DFT results

Q: What does HSE give for Ta2WO8 [Cm, No. 8] (lattice fixed to that of V2WO8)?
A: The theoretical smallest direct gap is 3.542 eV.

Q: What does SevenNet-l3i5 (machine-learned potential) give for MoCo4Rh2Ga [P4/mmm, No. 123]?
A: The shear modulus (Hill average) is 66.38 GPa, the Young's modulus (Hill average) is 174.1 GPa, the elastic constant C11 is 253.2 GPa, the elastic constant C12 is 97.66 GPa, the elastic constant C13 is 129.0 GPa and the elastic constant C33 is 177.3 GPa.

Q: What does HSE give for In4GaAsSb4 [R3m] (at 1.5 GPa)?
A: The volume is 31.6 Å³/atom.

Task: estimate the DSH result for ordered Sc0.5In0.25Al0.25N [Pm, No. 6] ([010] axis strained uniaxially by -1%).
Answer: theoretical smallest direct gap 3.533 eV

Q: What does DFT-LDA give for GaSeI [C2/m, No. 12]?
A: The hole mass (harmonic mean over directions) is 0.421 m_e, the shear modulus (Hill average) is 9.30 GPa, the Young's modulus (Hill average) is 23.89 GPa and the Poisson's ratio (Hill average) is 0.284.

Q: What does DFT-LDA give for YAlF6 [Fm-3m, No. 225] (remark: doubtful)?
A: The hole mass (harmonic mean over directions) is 3.618 m_e.

Q: What does HSE give for ordered CuIn0.5Al0.5S2 [I-42m, No. 121]?
A: The volume is 20.0 Å³/atom.

Task: estimate the vdW-DF result for Y4Se3SCl4 [Fmm2, No. 42] (sheared by +0.75% between the [100] and [001] axes).
Answer: energy relative to the unstrained cell 0.027 meV/atom and shear stress 0.039 GPa

Q: What does SCAN give for Pd3Si [Pm-3m, No. 221]?
A: The formation energy is -0.44 eV/atom.
Experiment gives Pd3Si (Pnma) a formation enthalpy of -253 kJ/mol (298 K).

Task: estimate the HSE06+BSE result for NaHF2 [R-3m].
Answer: binding energy of the lowest direct exciton 2.485 eV, energy of the lowest bright exciton 7.170 eV and refractive index at 589 nm with excitons 1.361
Experimentally, NaHF2 (R-3m) has a refractive index of 1.26 (at 589 nm, middle principal value).

Task: estimate the HSE result for ordered Sn0.5Ge0.5S0.25Te0.75 [R3m, No. 160] (-1.5% equibiaxial strain in (0001)).
Answer: theoretical band gap 0.38 eV

Q: What does GGA-PBEsol give for RbGaGeBrCl5 [P1, No. 1] (remark: doubtful)?
A: The hole mass (harmonic mean over directions) is 4.247 m_e.

Q: What does DFT-LDA give for O [Cmcm]?
A: The lowest optical phonon at the zone centre (negative if imaginary) is 114.3 cm⁻¹.

Q: What does GGA-PBEsol give for In3AlSb4 [Pmm2]?
A: The volume is 33.1 Å³/atom.

Task: estimate the HSE result for CaAuAgIn [F-43m].
Answer: formation energy -0.45 eV/atom

Task: estimate the r²SCAN result for HfPtNiZn [F-43m] (+2% biaxial strain in the (111) plane, other dimensions held).
Answer: lowest optical phonon at the zone centre (negative if imaginary) 87.86 cm⁻¹

Task: estimate the rVV10 result for HfSeH2 [R-3m, No. 166] (-3% (0001) biaxial strain, out-of-plane dimension fixed) (remark: without LO-TO splitting).
Answer: highest zone-center phonon 1446 cm-1

Q: What does GGA-PBEsol give for Sr3Al2As4 [C2/c, No. 15] (+1.5% equibiaxial strain in (100))?
A: The theoretical smallest direct gap is 1.129 eV.

Task: estimate the r²SCAN result for MoRuSi [I4mm, No. 107].
Answer: formation energy -0.39 eV/atom

Q: What does DFT-LDA give for NbCu [P4/mmm, No. 123]?
A: The elastic Debye temperature is 356.6 K.

Task: estimate the r²SCAN result for BaSi2 [I41/amd].
Answer: resistivity from phonons at 300 K (in the basal plane) 57.29 μΩ cm, resistivity from phonons at 300 K (along c) 96.09 μΩ cm, electron-phonon coupling constant λ 0.501 and electrons' mean free path at 300 K 4.983 nm

Task: estimate the r²SCAN result for YSbV2O8 [P2, No. 3].
Answer: electron effective mass 2.64 m_e

Q: What does GGA-PBEsol give for Ru2CuNi [P4mm, No. 99]?
A: The theoretical band gap is 0.00 eV.

Task: estimate the r2SCAN+D3(BJ)-ATM result for white phosphorus [P-1, No. 2].
Answer: volume 26.2 Å³/atom
As measured, it has a volume of 26.47 Å³/atom (158 K, diffraction).

Task: estimate the r2SCAN+D4 result for 15R-zinc sulphide [R3m, No. 160] (+1.5% equibiaxial strain in (0001)).
Answer: energy relative to the unstrained cell 4.333 meV/atom and mean in-plane stress, positive in tension 2.344 GPa

Task: estimate the HSEsol result for Rh2CuGe [Fm-3m, No. 225].
Answer: theoretical band gap 0.00 eV

Q: What does r²SCAN give for K2TlInI4 [P2/m]?
A: The volume is 44.2 Å³/atom.

Q: What does r²SCAN give for YNiSiN [P4/nmm]?
A: The density is 5.819 g/cm³, the mean distance to the nearest neighbour is 2.012 Å, the lattice constant a is 3.633 Å, the lattice constant c is 8.201 Å and the mean distance from the Y site to its 5 nearest neighbours is 2.522 Å.

Task: estimate the r²SCAN result for MgCd2S3 [P3m1] (-2% biaxial strain in the (0001) plane).
Answer: lowest optical phonon at the zone centre (negative if imaginary) 26.69 cm⁻¹, mean electronic relative permittivity 4.812 and long-wavelength refractive index (mean over directions) 2.194

Task: estimate the GGA-PBEsol result for W3Ir [Pm-3n, No. 223].
Answer: lowest optical phonon at the zone centre (negative if imaginary) 88.26 cm⁻¹

Q: What does DFT-LDA give for W4TeSe7 [Cm] (remark: doubtful: it includes the strain energy of another functional's geometry)?
A: The energy of mixing from WSe2 and WTe2 in the P63/mmc structure is 8.480 meV/atom.

Q: What does HSE give for ordered SnS0.25Se0.25Te0.5 [R-3m, No. 166] (1.5 GPa)?
A: The theoretical band gap is 0.00 eV.